[r²SCAN] LuCuSi (space group P-6m2, #187): formation energy per atom = -0.66 eV per atom
[r2SCAN+U] lithium cobalt phosphate (space group I-42d, #122): cell volume per atom = 9.1 Å^3/atom [observed: LiCoPO4 (Pnma): volume = 10.16 Å³/atom (298 K, diffraction)]